Calculated properties

Ni2S3 (R-3c) | r²SCAN | computed band gap 0.0 eV
LiYW2O8 (P2/c) | HSE | computed band gap 5.1 eV
YCo2Zn5 (Immm) | r²SCAN | computed band gap 0.0 eV
NaBiS2 (R-3m) | HSE | computed band gap 2.1 eV [experiment: NaBiS2 (alloy, Fm-3m): band gap = 1.4 eV (nanostructure, optical absorption)]
Tl4GeSiS6 (P1) | r²SCAN+rVV10 | computed band gap 1.9 eV
TiFeCo2 (Fm-3m) | HSE | computed band gap 0.0 eV
Cs2SrP2O7 (C2/c) | HSE | computed band gap 6.7 eV
Tl2Cu2AuBr6 (P-1) | HSE | computed band gap 0.8 eV
RbCuGaF6 (C2) | HSE | computed band gap 4.7 eV
Mg3In2F8 (C2/m) | HSE | computed band gap 3.4 eV
RbClF6 (R-3) | r²SCAN | computed band gap 3.7 eV
ScZr2InC (P4/mmm) | r²SCAN | computed band gap 0.0 eV
Mg6Rh5Au (Cmmm) | r²SCAN | computed band gap 0.0 eV
4H-SnS2 (P63mc) | GW (G0W0 from r²SCAN) | computed band gap 2.4 eV [experiment: band gap = 2.22 eV (4-layer polytype, optical absorption)]
NbAlB4 (P6/mmm) | r²SCAN | computed band gap 0.0 eV
Ra2NpO2(PO4)2 (C2/m) | r²SCAN+U | computed band gap 2.2 eV